First-principles data

| Compound | Space group | Theory | Volume [Å³/atom] | experiment |
|---|---|---|---|---|
| HgSc2SeTe3 | P1 | r2SCAN meta-GGA | 35 | - |
| ordered Ga<sub>0.125</sub>Al<sub>0.875</sub>N | P3m1 | DFT-LDA | 10 | - |
| Ti<sub>2</sub>TaPd<sub>3</sub>Ge<sub>3</sub> | Amm2 | PET-OMAD-S (machine-learned potential) | 15 | - |
| monoclinic barium carbonate | - | DFT-LDA | 15 | BaCO3 (Pnma): volume = 15.19 Å³/atom (diffraction) |